| compound | space group | case | theory | remark | result | measured |
|---|---|---|---|---|---|---|
| (001)-oriented ZnSnO2 surface | No. 2 | film thickness 22.2 Å | hybrid DFT (HSE06) | - | computed smallest direct gap 2.521 eV | - |
| (110)-oriented AgCs5Br4 surface | No. 139 | film thickness 7.2 Å | PBEsol+D3 | - | computed smallest direct gap 2.368 eV | - |
| (100)-oriented AuK5Cl4 surface | No. 12 | film thickness 12.9 Å | HSE12s+SOC | - | computed smallest direct gap 3.445 eV | - |
| Pb4CaS5 | No. 71 | - | DFT (r2SCAN) | - | computed smallest direct gap 1.227 eV | - |
| Zn3Mg2SSe4 | No. 8 | - | DFT-LDA | - | computed smallest direct gap 1.586 eV | - |
| (010)-oriented ordered Ge0.75Si0.25 surface | No. 25 | H-terminated 6.5 Å slab | GW (G0W0 from r²SCAN) | - | computed smallest direct gap 2.102 eV | - |
| ordered Mg0.5Zn0.5Se | No. 31 | - | hybrid DFT (HSE06) | - | computed smallest direct gap 2.884 eV | - |
| calcium stannate | - | (110)-cut slab, thickness ≈ 12 Å, indices referred to the ordered cell, Sr substituted for the outermost Ca | PBEsol+D3(BJ) | doubtful: the cells may differ in a second way, such as a distortion that only some of them made, so their differences needn't come from the stated change | computed smallest direct gap 1.978 eV | - |
| ordered HfSe1.25Te0.75 | No. 6 | free-standing 2D crystal, layer count 2 | HSE06+D3(BJ) | - | computed smallest direct gap 0.593 eV | - |
| (010)-oriented Sn2Pb3SeTe4 surface | No. 44 | film thickness 12.6 Å | hybrid DFT (HSE06) | - | computed smallest direct gap 1.136 eV | - |
| (10-10)-oriented Zn2MgO3 surface | No. 164 | film thickness 10.4 Å | HSE12 | - | computed smallest direct gap 1.782 eV | Zn2MgO3 (alloy, P63mc): band gap = 3.99 eV (film, optical transmission) |
| AgKF6 | No. 166 | - | hybrid DFT (HSE06) | - | computed smallest direct gap 3.663 eV | - |
| PdCs2H2 | No. 58 | - | hybrid DFT (HSE06) | - | computed smallest direct gap 2.542 eV | - |
| (0001)-oriented lithium arsenide surface | No. 194 | film thickness 15.6 Å | rev-vdW-DF2 | - | computed smallest direct gap 1.208 eV | - |
| MgCdSSe | P4/mmm | - | hybrid DFT (HSE06) | - | computed smallest direct gap 1.956 eV | - |
| (100)-oriented Zn3BeSe4 surface | No. 121 | film thickness 13.8 Å | DFT (PBEsol) | - | computed smallest direct gap 1.058 eV | - |
| (010)-oriented Mg2GeSiO6 surface | No. 14 | film thickness 7.6 Å | HISS | - | computed smallest direct gap 5.518 eV | - |
| LaVO4 | I41/a | (001) surface, 11.9 Å film | HISS | - | computed smallest direct gap 5.350 eV | - |
| ordered LiBr0.5I0.5 | No. 122 | - | hybrid DFT (HSE06) | - | computed smallest direct gap 5.453 eV; hole mass (harmonic mean over directions) 1.425 m_e | - |
| (010)-oriented LiSeAsS surface | No. 8 | film thickness 7.9 Å | hybrid DFT (HSE06) | - | computed smallest direct gap 1.284 eV | - |
| RbSbTe2 | R3m | (11-20) surface, 4.4 Å film | GW (G0W0 from PBEsol) | - | computed smallest direct gap 3.154 eV | - |
| (311)-oriented antifluorite magnesium silicide surface | - | film thickness 17.2 Å | HSE12s | - | computed smallest direct gap 0.293 eV | bulk Mg2Si (Fm-3m): smallest direct gap = 2.17 eV (roughly, at 77 K, by reflectivity) |
| ordered ZnS0.75Te0.25 | No. 160 | - | hybrid DFT (HSE06) | - | computed smallest direct gap 1.142 eV | - |
| (100)-oriented B2NP surface | No. 115 | film thickness 13.0 Å | HISS | - | computed smallest direct gap 2.160 eV | - |
| Mg5SSe4 | Immm | (010) surface, 8.1 Å film | sX-LDA | - | computed smallest direct gap 2.453 eV | - |
| (11-20)-oriented LuCsTe2 surface | No. 194 | film thickness 4.4 Å | hybrid DFT (HSE06) | - | computed smallest direct gap 2.958 eV | - |
| Nowotny–Juza lithium zinc arsenide | - | - | hybrid DFT (HSE06) | - | computed smallest direct gap 1.513 eV | band gap = 1.51 eV (300 K, optical absorption edge) |
| MgSrBaAs2 | No. 36 | - | N12-SX | - | computed smallest direct gap 1.718 eV | - |
| BiCaO2Cl | No. 11 | - | PBEsol+D3(BJ) | - | computed smallest direct gap 3.828 eV | - |
| (110)-oriented RbClF surface | No. 139 | film thickness 8.4 Å | hybrid DFT (HSE06) | - | computed smallest direct gap 4.986 eV | - |
| (100)-oriented barium titanate surface | No. 12 | film thickness 12.9 Å | DFT (r2SCAN) | - | computed smallest direct gap 3.802 eV | bulk BaTiO3 (tetragonal, P4mm): smallest direct gap = 3.13 eV (single crystal, 298 K, from k^2 extrapolation, optical absorption edge) |
| (010)-oriented RbGeF2Cl surface | No. 11 | film thickness 15.0 Å | HISS | - | computed smallest direct gap 5.108 eV | - |